{"compound": "CdIn2Se3S", "space_group": "P1", "method": "r²SCAN", "mean atomic volume [Å³/atom]": 29}
{"compound": "MnNaF4", "space_group": "P2_1/c, #14", "system": "(001) facet, 8.4 Å thin film", "method": "PBEsol+U", "maximum local spin moment [μB]": 3.791}
{"compound": "Pb2CdHg2Ni", "space_group": "R-3m, #166", "method": "GGA-PBE", "remark": "doubtful: it includes the strain energy of another functional's geometry", "formation energy from the elements [eV/atom]": 0.1}
{"compound": "rock-salt tin telluride", "system": "(001) facet, 15.7 Å thin film", "method": "DFT-LDA", "remark": "doubtful: it includes the strain energy of another functional's geometry", "γ_surf [J/m^2]": 0.3}
{"compound": "CdCl2-type cobalt chloride", "system": "two-dimensional structure, 2 layers thick", "method": "GGA-PBE", "ionization potential [eV]": 6.2}
{"compound": "Ti2BaPbO6", "space_group": "P4/mmm, #123", "method": "MACE-MPA-0 (machine-learned potential)", "mean atomic volume [Å³/atom]": 13}
{"compound": "ZnBeSe2", "space_group": "P3m1, #156", "system": "neutral V_{Be}, 36-atom supercell, referenced to the pure elements", "method": "DFT-LDA", "formation enthalpy [eV]": 2.9}
{"compound": "WMoTe4", "space_group": "Cm", "system": "sheet, 4 layers", "method": "HSE06@PBE", "calculated band-gap energy [eV]": 1.3}
{"compound": "BaSeS3", "space_group": "P2_1/m, #11", "system": "(100) facet, 16.3 Å thin film", "method": "GGA-PBEsol", "ionization potential [eV]": 4.8}
{"compound": "zinc-blende gallium bismuthide", "space_group": "F-43m, #216", "system": "(110) facet, 11.2 Å thin film", "method": "GGA-PBEsol", "remark": "doubtful: the k-points may have missed a band edge, or a crossing of bands", "work function φ [eV]": 4.0}
{"compound": "Ga3In2As5", "space_group": "Cm, #8", "system": "neutral Cu_{i}, 30-atom supercell, referenced to the pure elements", "method": "GGA-PBE", "remark": "doubtful", "formation enthalpy [eV]": 1.3}
{"compound": "3C-silicon carbide", "method": "DFT-LDA", "largest normal-mode wavenumber at the simulation cell's Brillouin-zone center [1/cm]": 834.1}
{"compound": "δ-zinc chloride", "system": "(100) facet, 9.6 Å thin film", "method": "HSE06@PBE", "ionization potential [eV]": 8.2}
{"compound": "MoTiC2", "space_group": "R-3m, #166", "system": "(10-10) facet, 3.5 Å thin film", "method": "PW91", "DOS within ~0.2 eV of EF [states/eV per atom]": 0.625}
{"compound": "Ta2HfC3", "space_group": "P2/m, #10", "method": "GGA-PBE", "DOS within ~0.4 eV of EF [states/eV per atom]": 0.283}
{"compound": "silver", "method": "DFT-LDA", "mean atomic volume [Å³/atom]": 16, "expt.": "volume 17.05 Å³/atom (293 K, diffraction)"}
{"compound": "MoWTa2C4", "space_group": "Amm2, #38", "system": "neutral W_{Ta} (site 1 of 2), 24-atom supercell, referenced to the pure elements", "method": "r²SCAN", "formation enthalpy [eV]": 0.2}
{"compound": "Li2VO2F", "space_group": "C2/m", "system": "(110) surface, 7.9 Å film", "method": "GGA-PBEsol", "γ_surf [J/m^2]": 1.1}
{"compound": "Sc2InGaO6", "space_group": "P-3m1", "system": "neutral Ga-on-Sc antisite, 30-atom cell, from the pure elements", "method": "SevenNet-l3i5 (machine-learned potential)", "formation enthalpy [eV]": 3.6}
{"compound": "AlInPSb", "space_group": "R3m, #160", "system": "(11-20) facet, 10.7 Å thin film", "method": "r²SCAN", "average nearest-neighbor distance [Å]": 2.469, "extent of the slab's atomic coordinates along the surface normal [Å]": 9.290, "shortest interatomic distance d_min [Å]": 2.302}
{"compound": "TiSi", "system": "(010) film, about 8 Å thick, with Hf for the outermost Ti", "method": "PW91", "work function φ [eV]": 3.6}
{"compound": "GaInSeTe", "space_group": "P3m1, #156", "system": "two-dimensional structure, 1 layer thick", "method": "SevenNet-0+D3(BJ) (machine-learned potential)", "energy of cleavage [J/m^2]": 0.5}
{"compound": "TiTaSi2", "space_group": "Immm", "system": "(100) surface, 8.9 Å film", "method": "PW91", "calculated band-gap energy [eV]": 0.0}
{"compound": "As2SSe2", "space_group": "Cm, #8", "system": "two-dimensional structure, 2 layers thick", "method": "HSE06@PBE", "calculated band-gap energy [eV]": 1.4, "expt.": "bulk As2SSe2 (amorphous): optical gap 1.62 eV (298 K, glass; edge at 15% transmission, 0.178 cm thick (absorption about 8 cm-1), optical transmission)"}
{"compound": "lonsdaleite (C)", "space_group": "P63/mmc", "system": "(10-10) surface, 13.1 Å film, hydrogen-capped", "method": "vdW-DF", "calculated band-gap energy [eV]": 2.9, "expt.": "bulk C (diamond, Fd-3m): band gap 5.5 eV"}
{"compound": "CSi3", "space_group": "R3m", "system": "(11-20) surface, 10.0 Å film", "method": "PBE+D4", "DOS within ~0.2 eV of EF [states/eV per atom]": 0.294}
{"compound": "InCsO2", "space_group": "P6_3/mmc, #194", "system": "(11-20) facet, 8.5 Å thin film", "method": "GGA-PBEsol", "γ_surf [J/m^2]": 0.5}
{"compound": "HgZnSeTe", "space_group": "R3m, #160", "system": "(11-20) facet, 6.4 Å thin film", "method": "GGA-PBEsol", "electron affinity [eV]": 4.1}
{"compound": "CdZn4Se5", "space_group": "I-4m2", "method": "CHGNet 0.3.0 (machine-learned potential)", "mean atomic volume [Å³/atom]": 25}
{"compound": "Ba3N", "space_group": "P-31m, #162", "system": "neutral B_{i}, supercell of 24 atoms", "method": "GGA-PBEsol", "DOS within ~0.4 eV of EF [states/eV per atom]": 0.914}
{"compound": "NbAsP", "space_group": "C2/m", "method": "DFT-LDA", "calculated band-gap energy [eV]": 0.0}
{"compound": "L12 Co3Al", "method": "GGA-PBEsol", "formation energy from the elements [eV/atom]": -0.2}